r2SCAN+D3(BJ) run on C10H8N2 (space group P21/c), at 4.5 GPa finished: electron effective mass m* = 3.17 m_0
HSE06 run on gallium (Ga) (space group Pm-3n, cubic) finished: mean atomic volume = 18.9 A^3/atom [lab value: Ga (Cmcm): volume = 18.68 Å³/atom (257 K, diffraction)]
r²SCAN run on Sb2MoO6 (space group Aea2, orthorhombic) finished: calculated band gap = 2.11 eV
r2SCAN+D3(BJ) run on Ag2TeCl6 (space group R3, rhombohedral), R3 order with 33% unlike pairs finished: formation energy from the elements = -0.65 eV atom⁻¹
DSH run on strontium platinum fluoride SrPtF6 (space group Fm-3m, cubic) finished: calculated direct band gap = 9.271 eV
HSEsol run on iron carbodiimide (FeCN2) (space group P-6m2, hexagonal) finished: calculated band gap = 0.00 eV
r2SCAN+D3(BJ) run on lutetium sulfide (Lu2S3) (space group R-3m, rhombohedral) finished: mean atomic volume = 25.0 A^3/atom
MACE-MPA-0 (machine-learned potential) run on scandium titanium phosphide Sc2TiP3 (space group P-3m1, trigonal) finished: elastic stiffness c44 = 106.9 GPa, isotropic Poisson ratio (VRH) = 0.186, longitudinal wave velocity of the polycrystalline aggregate = 7.694 km/s, vt (polycrystal) = 4.778 km/s, Debye temperature (elastic) = 605.7 K